DFT results

## Ti3SnB4 (P-6m2)
DFT-r2SCAN results
average volume per atom: 11.2 Å³/atom

## LaCd2 (P6/mmm)
DFT-r2SCAN results
average volume per atom: 26.8 Å³/atom

## Mn3Br5 (#6)
r2SCAN+U results
average volume per atom: 28.0 Å³/atom

## YCuSi (#194)
DFT-r2SCAN results
average volume per atom: 18.6 Å³/atom
experimental value: volume = 18.49 Å³/atom (diffraction)

## CeBiNSe2 (P4/nmm)
r2SCAN+rVV10 results
average volume per atom: 23.9 Å³/atom

## PaSb2 (P4/nmm)
r2SCAN+rVV10 results
average volume per atom: 27.0 Å³/atom

## BaCa2Bi2 (#164)
r2SCAN+rVV10 results
average volume per atom: 40.1 Å³/atom

## LaBiI6 (#174)
r2SCAN+rVV10 results
average volume per atom: 40.8 Å³/atom

## Na4Al3Si3O12(O2) (#5)
DFT-PBEsol results
average volume per atom: 14.4 Å³/atom

## ZrIBr (#166)
DFT-PBE results
average volume per atom: 32.2 Å³/atom

## Na2Be2O3 (#199)
DFT-HSE06 results
average volume per atom: 12.1 Å³/atom

## Si4B28O29S14 (#143)
r2SCAN+rVV10 results
average volume per atom: 12.5 Å³/atom